Benchmark for C3H7ClN6 (C2/m)

Volume. Calculations give 9.48 Å³/atom with r2SCAN+rVV10. Measurements give 9.81 Å³/atom (diffraction).